{"formula": "La0.75Sc0.25VO4", "sg": "I41/amd", "case": "randomly mixed alloy", "xc": "r²SCAN", "cell volume per atom [Å³ per atom]": 14.3}
{"formula": "V3O5F", "sg": "Pmn21", "xc": "r²SCAN+U", "cell volume per atom [Å³ per atom]": 10.2}
{"formula": "As2Te1.111Se1.889", "sg": "C2/m", "case": "randomly mixed alloy", "xc": "r²SCAN+rVV10", "cell volume per atom [Å³ per atom]": 26.4}
{"formula": "Lu0.625Sc0.375VO4", "sg": "I41/amd", "case": "random alloy", "xc": "r²SCAN", "cell volume per atom [Å³ per atom]": 12.4}
{"formula": "Cu2CoGeS4", "sg": "I-42m", "xc": "r²SCAN", "cell volume per atom [Å³ per atom]": 18.1, "expt.": "volume 18.35 Å³/atom (diffraction)"}
{"formula": "Sr2GeO4", "sg": "Fddd", "xc": "r²SCAN", "cell volume per atom [Å³ per atom]": 16.0}
{"formula": "SrFeP", "sg": "P4/nmm", "xc": "r²SCAN+rVV10", "cell volume per atom [Å³ per atom]": 22.6}
{"formula": "BaMo0.7Sn0.3(PO4)2", "sg": "P-1", "case": "randomly mixed alloy", "xc": "r²SCAN+U", "cell volume per atom [Å³ per atom]": 14.2}
{"formula": "patrónite (vanadium tetrasulfide)", "xc": "r²SCAN+rVV10", "cell volume per atom [Å³ per atom]": 21.0, "expt.": "volume 20.99 Å³/atom (diffraction)"}
{"formula": "CuW0.25Mo0.75O4", "sg": "P-1", "case": "randomly mixed alloy", "xc": "r²SCAN", "cell volume per atom [Å³ per atom]": 11.1}
{"formula": "Au3In0.75Sc0.25", "sg": "Pmmn", "case": "randomly mixed alloy", "xc": "r²SCAN", "cell volume per atom [Å³ per atom]": 18.3}
{"formula": "Y4As3", "sg": "R-3m", "xc": "r²SCAN+rVV10", "cell volume per atom [Å³ per atom]": 26.7}
{"formula": "Hf0.875Cr0.125O2", "sg": "P21/c", "case": "randomly mixed alloy", "xc": "r²SCAN", "cell volume per atom [Å³ per atom]": 11.3}
{"formula": "W2CoB2", "sg": "Immm", "xc": "r²SCAN", "cell volume per atom [Å³ per atom]": 10.2, "expt.": "volume 10.26 Å³/atom (diffraction)"}
{"formula": "BaRu2O6", "sg": "P-31m", "xc": "r²SCAN", "cell volume per atom [Å³ per atom]": 14.9}
{"formula": "V0.75La0.25Pd3", "sg": "Pm-3m", "case": "randomly mixed alloy", "xc": "r²SCAN", "cell volume per atom [Å³ per atom]": 15.6}